According to r²SCAN, Ba₂PbSn₃O₉ in No. 123 (+2% uniaxial strain along [100]) has a total energy per atom referenced to zero strain of 3.816 meV atom⁻¹ and a tension-positive uniaxial stress of 4.489 GPa.
At the GGA-PBE level, In₄SbAs₂P in No. 111 (remark: doubtful) shows a c44 of 25.47 GPa, a Hill-averaged Poisson ratio of 0.300, a Vickers hardness predicted by an empirical model of 3.286 GPa, a longitudinal sound velocity v_l (polycrystalline) of 3.828 km s⁻¹, a S-wave velocity of the polycrystalline material of 2.047 km s⁻¹ and a Debye temperature Θ_D from the average sound velocity of 218.0 K.
At the GGA-PBEsol level, KLaHf2O6 in P4/mmm (at 3 GPa) shows a mean atomic volume of 13 Å³/atom.
Experimentally, Na2IrO3 (C2/m) has an ordered moment of 0.22 μB (for Ir, at a low temperature, by neutron diffraction, on a single crystal). At the r²SCAN level, Na2IrO3 in C2/m shows an electronic DOS in a window of about ±0.4 eV centered on the Fermi energy of 0.348 states/eV per atom, a spin polarization near the Fermi level of -66.60 % and a largest local spin magnetic moment μ_spin of 0.613 μB.
In the lab, Ni2MgSn (Fm-3m) shows a volume of 14.17 Å³/atom (diffraction). According to GGA-PBE, L21 Ni₂MgSn has a mean atomic volume of 15 Å³/atom.
Experiment gives PtNi3 (Pm-3m) a saturation moment per atom of 0.38 μB (Cu3Au type (L1_2), ordered, annealed, ordered; extrapolated to 0 K). At the GGA-PBE level, L12 PtNi₃ shows a net magnetic moment μ of 0.6 μB per atom.
According to DFT-LDA, VSnSe₄ in No. 164 has an electronic DOS in a window of about ±0.2 eV centered on the Fermi energy of 0.454 states/eV per atom, a spin polarization near the Fermi level of 63.24 % and a largest local spin magnetic moment μ_spin of 1.167 μB.
According to PBE0@PBE, a sheet of InGaSSe (+0.5% biaxial strain in its plane) (remark: doubtful) has an ionization potential of 6.8 eV.
At the GGA-PBEsol level, Zn₂GeSiN₄ in No. 7 (-1.5% biaxial strain in the (010) plane) shows an electron effective mass of 0.27 m_e.
At the GGA-PBEsol level, FeCoPd₂ in No. 225 shows a net magnetic moment μ of 1.4 μB per atom.
At the SCAN level, ZnGeO₂ in No. 36 (remark: doubtful: it includes the strain energy of another functional's geometry) shows a formation energy of -1.3 eV atom⁻¹.
At the PBE+D3(BJ)+SOC level, MgPb in No. 187 (remark: doubtful) shows an average band velocity magnitude at E_F of 10.71 10⁵ m/s.
At the r²SCAN level, beta′-AgZn shows a K_0 of 110 GPa.
In experiments on ZrO2 (phase not stated), the electronic permittivity is 4.8 (from refractive index squared) and the refractive index is 2.2 (at 633 nm). According to RPBE, polar orthorhombic ZrO₂ has a lowest zone-center optical phonon frequency (negative if imaginary) of 111.2 cm-1, a mean electronic dielectric constant ε_∞ of 5.415 and a static refractive index n(0) averaged over directions of 2.327.
At the rigid-ion Morse (force field) level, Mg3ZnSn2O8 in R-3m (+1.6% uniaxial strain along [0001]) shows a total energy per atom referenced to zero strain of 2.134 meV atom⁻¹ and a tension-positive uniaxial stress of 3.733 GPa.
According to rVV10, WTi₃Se₅Te₃ in No. 156 (at 1 GPa) has a lattice parameter along the a axis of 3.545 Å, a unit-cell edge length c of 26.16 Å, a ρ of 6.446 g/cm^3, a nearest-neighbor distance averaged over all atoms of 2.659 Å, a d_min(Se–first shell) of 2.598 Å and a maximum first-shell Se–neighbour separation r_max of 2.612 Å.
According to rev-vdW-DF2, Hf₄Zr₃N₇ in No. 166 (remark: doubtful: it includes the strain energy of another functional's geometry) has a formation energy of -2.1 eV atom⁻¹.
According to GGA-PBEsol, InGaP₂ in No. 160 (on the lattice of InGaAs2) has a K_0 of 41 GPa.
Experimentally, unstrained LaAlO3 (Pm-3m) has a volume of 11.11 Å³/atom (diffraction). According to PBE+D3, cubic LaAlO₃ (+3% uniaxial strain along [110]) has a mean atomic volume of 11 Å³/atom.
At the PBE+D3(BJ) level, SnPtS₂Se₂ in No. 6 (+2.4% uniaxial strain along [010]) shows a lattice parameter along the a axis of 6.383 Å, a b-axis lattice constant of 3.798 Å, a unit-cell edge length c of 10.61 Å, a ρ of 6.918 g/cm^3, a nearest-neighbor distance averaged over all atoms of 2.537 Å and a d_min(S–first shell) of 2.428 Å.
At the r²SCAN level, Zn5SeTe4 in Imm2 (+0.75% biaxial strain in the (001) plane) shows a lattice parameter along the a axis of 4.296 Å, a b-axis lattice constant of 21.48 Å, a unit-cell edge length c of 5.960 Å, a ρ of 5.534 g/cm^3, a nearest-neighbor distance averaged over all atoms of 2.578 Å and a d_min(Zn–first shell) of 2.475 Å.
At the GGA-PBEsol level, Sr₂ZrHfO₆ in No. 25 shows a mean atomic volume of 14 Å³/atom.
According to GGA-PBEsol, Nb6CN2 in P-3m1 has a mean atomic volume of 14 Å³/atom.
According to rigid-ion Morse (force field), SnSi2O6 in C222 (-1.5% biaxial strain in the (100) plane) has a mean atomic volume of 17 Å³/atom.
According to PET-OMAD-S (machine-learned potential), TiO2 in P3221 (+1.6% biaxial strain in the (0001) plane, other dimensions held) has a lowest zone-center optical phonon frequency (negative if imaginary) of 69.28 cm-1.
At the GGA-PBE level, VCoSi₂ in No. 123 shows a mean atomic volume of 12 Å³/atom.
At the DFT-LDA level, ZrTiN₂ in No. 156 (+0.5% biaxial strain in the (0001) plane) shows a strain along the (0001) plane normal of -0.434 %.
According to HSE, In₅GaP₆ in No. 6 has a calculated direct gap E_g,dir of 1.329 eV.
At the SevenNet-l3i5 (machine-learned potential) level, PdNiGe₂ in No. 11 (+3% biaxial strain in the (001) plane) shows a mean atomic volume of 15 Å³/atom.
Measurements on WSi2 (I4/mmm) find a volume of 13.48 Å³/atom (diffraction). According to DFT-LDA, C40 WSi₂ has a mean atomic volume of 13 Å³/atom.
At the GGA-PBEsol level, a 2D form of W₃S₄Se₂ (remark: doubtful) shows an electron effective mass of 0.33 m_e.
According to PET-OMAD-S (machine-learned potential), Ga2AlBi3 in P-3m1 has a formation energy of 0.1 eV atom⁻¹.